At the LDA level, WTa5Al2 [P-4m2] shows an atomic volume of 16.3 Å^3/atom.
According to LAK, stibivanite (Sb2VO5) [C2/c] (spins antiparallel between neighbouring (001) planes) has a maximum atom-resolved spin moment of 1.014 μB.
In the lab, unstrained SiO2 (P42/mnm) shows an optical gap of 8.75 eV (single crystal, 290 K, optical absorption threshold). At the HSE06 level, keatite (silica) (+2.4% [001]/[110] shear strain) shows a calculated min. direct gap of 7.495 eV.
According to PET-OMAD-S (machine-learned potential), Cs2Te5 [C2/m] has a bulk modulus B of 17 GPa.
According to PBEsol+SOC, PuPt2 [Fd-3m] has a magnetic moment per atom of 1.57 μ_B/atom.
According to LMBJ, post-perovskite alumina (pressurized to 6 GPa) has an effective mass of electrons of 0.41 mₑ.
At the LDA level, C3H6N8 [P-1] ((001) in-plane biaxial strain of +2%) shows a calculated E_g of 4.09 eV.
According to r2SCAN+D4, C7H5NS5 [P-1] (uniaxial strain ε = -1% along [100]) has an effective mass of electrons of 1.66 mₑ.
According to LDA, ScB3N4 [P-43m] (P-42m order) (remark: doubtful: a label or description may not fit the structure that was computed) has an E − E(P-43m ordering) of 0.000 meV per atom.
According to PBEsol, La5V2O12 [C2/m] (ferromagnetic configuration) has a formation energy of -3.22 eV atom⁻¹.
According to HSE06, a sheet of silver fluoride (under an in-plane biaxial strain of +1%) has an IP of 6.66 eV.
According to PET-OMat-S (machine-learned potential), Nb5Cd2 [I4/mmm] (remark: without LO-TO splitting) has a top zone-centre optical mode of 216 cm⁻¹.